DFT results

| formula | symmetry | case | measured | functional | remark | result |
|---|---|---|---|---|---|---|
| ZnO | P3m1 | -1.2% uniaxial strain along [11-20] | unstrained ZnO (P63mc): volume = 11.90 Å³/atom (293 K, diffraction) | r2SCAN meta-GGA | - | cell volume per atom 11.8 Å3/atom |
| NiBaS3 | P6_3/mmc | - | - | GGA-PBEsol | - | ρ_calc 4.740 g/cm³; mean nearest-neighbour (NN) spacing 2.459 Å; unit-cell parameter a 6.450 Å; unit-cell parameter c 5.683 Å; avg. NN distance at the S site (2 neighbors) 2.267 Å |
| Re3Se2Te4 | P-6m2 | - | - | rev-vdW-DF2 | - | E_form 0.15 eV atom⁻¹ |
| ZrHf3S5Te3 | P3m1 | +0.8% biaxial strain in the (0001) plane | - | r2SCAN+D3(BJ) | - | density of states within about 0.4 eV of the Fermi energy 0.211 states/eV per atom; ΔE vs. the undeformed cell 1.118 meV per atom; average of the two in-plane principal stresses (tension taken as positive) 0.947 GPa |
| CsCl-type LaCd | - | - | - | optB88-vdW | - | E_form -0.34 eV atom⁻¹ |
| CoPbNaH6 | F-43m | - | - | HSE06 hybrid DFT | - | calculated VBM–CBM gap 2.76 eV |
| Ge2ZnO2Cl2 | C2/m | - | - | HSE06 hybrid DFT | - | calculated lowest direct bandgap 3.576 eV |
| MoLu2O6 | I-42m | - | - | HSE06 hybrid DFT | - | calculated lowest direct bandgap 5.329 eV; modulus of rigidity (Hill average) 49.49 GPa; VRH Young's modulus 132.6 GPa; stiffness matrix element C11 178.3 GPa; stiffness matrix element C12 119.0 GPa; stiffness matrix element C13 105.2 GPa |
| CuCrTe2 | R-3m | at 6 GPa | - | GGA-PBEsol | - | volume change -16.42 % |
| W3NbSe6Te2 | P-6m2 | -0.8% uniaxial strain along [1-100] | - | rev-vdW-DF2 | - | calculated VBM–CBM gap 0.00 eV |
| TiIr | P4/mmm | +1.6% uniaxial strain along [110] | unstrained TiIr (P4/mmm): volume = 15.21 Å³/atom (diffraction) | r2SCAN+rVV10 | - | cell volume per atom 14.9 Å3/atom |
| VNiO4 | P2/c | at 1.5 GPa | - | GGA-PBEsol | - | magnetization M 0.15 μB per atom |
| Mg4PtPdGe2 | P-6m2 | - | - | SG4 | - | density of states within about 0.2 eV of the Fermi energy 0.239 states/eV per atom |
| In2Ag3Cu3 | R-3m | +3% biaxial strain in the (10-10) plane | - | PET-OMat-S (machine-learned potential) | - | cell volume per atom 17.2 Å3/atom |
| Co3MoSi4 | R3 | - | - | GGA-PBEsol | - | E_form -0.52 eV atom⁻¹ |
| icosahedral boron arsenide (B6As) | - | - | B6As (R-3m): smallest direct gap = 3.46 eV (film, room-temperature spectroscopic ellipsometry) | HSE06@PBE | - | calculated lowest direct bandgap 3.539 eV |
| Hf6FeGa2 | P-62m | at 8 GPa | - | PBEsol+DMFT | - | largest long-lived d-shell local moment in the paramagnetic state 0.195 μ_B; maximum equal-time d-shell moment 1.712 μ_B; quasi-particle mass in units of the bare band mass 1.040 |
| AlRh3Gd2 | R-3m | - | - | r2SCAN meta-GGA | - | magnetization M 2.38 μB per atom |
| ZnMgSrF6 | P312 | - | - | HSE06 hybrid DFT | - | calculated lowest direct bandgap 7.811 eV |
| RuPbSrBaO6 | F-43m | - | - | HSE12s | not the ground state | largest atomic spin magnetic moment 2.438 μ_B |
| TaLu2LaO7 | Cmcm | -0.75% biaxial strain in the (001) plane | - | r2SCAN0 | - | calculated lowest direct bandgap 6.456 eV; median of the optical transition energies 11.93 eV |
| AlGa2B2P5 | R3m | R3m order with 43% unlike pairs | - | r2SCAN meta-GGA | - | unit-cell parameter a 3.604 Å; unit-cell parameter c 44.82 Å; ρ_calc 3.389 g/cm³; mean nearest-neighbour (NN) spacing 2.128 Å |
| Zn3Be2S3Te2 | R3m | +3.6% shear strain between [0001] and [1-100] | - | PET-OMat-S+D3(BJ) (machine-learned potential) | - | ΔE vs. the undeformed cell 2.110 meV per atom; tangential stress 0.923 GPa |
| SnSi5 | R32 | - | - | PET-OMat-S (machine-learned potential) | - | E_form 0.09 eV atom⁻¹ |
| Y6C2N | C2/m | +3% biaxial strain in the (010) plane | - | SevenNet-l3i5 (machine-learned potential) | - | ΔE vs. the undeformed cell 16.29 meV per atom; average of the two in-plane principal stresses (tension taken as positive) 3.682 GPa |
| C10H6Te2 | P-1 | - | - | HSE06+D3 | - | electron band mass 1.78 m_0 |
| PdAuAl2 | Fm-3m | - | - | WC | doubtful: it includes the strain energy of another functional's geometry | relative total energy (P-3m1 phase taken as zero) -92.27 meV per atom |
| Cu4PdCa5 | P4/mmm | on the lattice of Ca5PdAg4 | - | HSE06 hybrid DFT | - | calculated VBM–CBM gap 0.00 eV |
| Cd4Sb2Te | I4/mmm | - | - | r2SCAN meta-GGA | - | ρ_calc 5.941 g/cm³; mean nearest-neighbour (NN) spacing 2.762 Å; unit-cell parameter a 5.653 Å; unit-cell parameter c 14.36 Å; avg. NN distance at the Te site (6 neighbors) 2.832 Å |
| GaNiTi4N2 | P-6m2 | - | - | PET-OMat-S (machine-learned potential) | - | stiffness matrix element C44 76.42 GPa; isotropic Poisson ratio (VRH) 0.279; longitudinal wave speed c_L in a polycrystal 6.872 km/s; v_t (polycrystal) 3.802 km/s; Debye temperature from elastic constants 542.9 K |
| Ni2HfSi2 | I4/mmm | +0.5% uniaxial strain along [110] | - | HSE06 hybrid DFT | - | density of states within about 0.2 eV of the Fermi energy 0.319 states/eV per atom |
| Sr2N | R-3m | on the lattice of Ba2N | - | rev-vdW-DF2 | - | mean nearest-neighbour (NN) spacing 2.665 Å; avg. NN distance at the Sr site (3 neighbors) 2.665 Å |